GGA-PBE gives CoRh (P4/mmm) (under 3 GPa) a density of states within about 0.2 eV of the Fermi level of 1.220 states/eV per atom, a spin polarisation near the Fermi level of -29.91 % and a largest spin moment on one atom of 1.839 μB.
GGA-PBE gives LiPtCd2 (Fm-3m) (on the lattice of LiPtGa2) a density of states within about 0.2 eV of the Fermi level of 0.276 states/eV per atom and a mean Fermi velocity of 11.75 10⁵ m/s.
r²SCAN predicts that ordered In0.5Ga0.5As0.5Sb0.5 (P3m1) (+1% (0001) biaxial strain, out-of-plane dimension fixed) has a density of states within about 0.2 eV of the Fermi level of 0.092 states/eV per atom.
revTPSS gives WRu4Ir (Amm2) ([100] axis strained by -3.6%, remaining dimensions unchanged) a density of states within about 0.2 eV of the Fermi level of 0.772 states/eV per atom, an energy relative to the unstrained cell of 41.19 meV/atom and a uniaxial stress, positive in tension of -27.77 GPa.
r²SCAN gives In4As3N (P-43m) (remark: doubtful) a density of states within about 0.2 eV of the Fermi level of 0.052 states/eV per atom.
r²SCAN predicts that Hf2Ti2MoN5 (I4mm) has a density of states within about 0.2 eV of the Fermi level of 0.403 states/eV per atom.
GGA-PBEsol gives SnSi2Ge3 (P3m1) (-1% strain applied along the [0001] axis) a density of states within about 0.2 eV of the Fermi level of 0.050 states/eV per atom, an energy relative to the unstrained cell of 1.028 meV/atom and a uniaxial stress, positive in tension of -1.372 GPa.
LAK gives LaPd2Ga3 (P6/mmm) (ε_biax = +2.4% in the (10-10) plane) a density of states within about 0.2 eV of the Fermi level of 0.374 states/eV per atom.
GGA-PBE predicts that LaNiSnH2 (P63/mmc) (+1.5% strain applied along the [0001] axis) has a density of states within about 0.2 eV of the Fermi level of 0.392 states/eV per atom, an energy relative to the unstrained cell of 0.975 meV/atom and a uniaxial stress, positive in tension of 1.266 GPa.
GGA-PBE gives CoPtNi (P3m1) a density of states within about 0.2 eV of the Fermi level of 1.130 states/eV per atom, a mean Fermi velocity of 3.389 10⁵ m/s, a spin polarisation near the Fermi level of -69.20 % and a largest spin moment on one atom of 1.833 μB.
Measurements on unstrained NdAlGe (tetragonal LaPtSi type, I41md) find an ordered moment of 3.03 μB (for Nd, 1.5 K, single crystal neutron diffraction). WC gives NdAlGe (I41md) (ε_biax = +2.4% in the (001) plane) a density of states within about 0.2 eV of the Fermi level of 5.173 states/eV per atom, a spin polarisation near the Fermi level of 94.12 % and a largest spin moment on one atom of 3.279 μB.
rev-vdW-DF2 gives HfPtSe4 (P-3m1) a density of states within about 0.2 eV of the Fermi level of 0.105 states/eV per atom.
GGA-PBEsol gives TaNbC (P3m1) (+1.5% (0001) biaxial strain, out-of-plane dimension fixed) a density of states within about 0.2 eV of the Fermi level of 0.317 states/eV per atom, an energy relative to the unstrained cell of 11.33 meV/atom and a mean in-plane stress, positive in tension of 8.698 GPa.
PBE+D3(BJ) predicts that AgAsO2 (P4mm) (remark: doubtful) has a density of states within about 0.2 eV of the Fermi level of 0.107 states/eV per atom.
GGA-PBEsol gives CoNiAl2 (Pmn21) a density of states within about 0.2 eV of the Fermi level of 0.649 states/eV per atom.
rev-vdW-DF2 gives TiSi3C3Sn (P3m1) a density of states within about 0.2 eV of the Fermi level of 0.375 states/eV per atom, a spin polarisation near the Fermi level of 30.09 % and a largest spin moment on one atom of 0.205 μB.